DFT results

Measurements on As2Se3 (P21/c) find a volume of 25.93 Å³/atom (diffraction).
Q: What does MACE-MPA-0+D3(BJ) (machine-learned potential) give for As2Se3 (P-3m1)?
A: The volume is 23.1 Å³ per atom.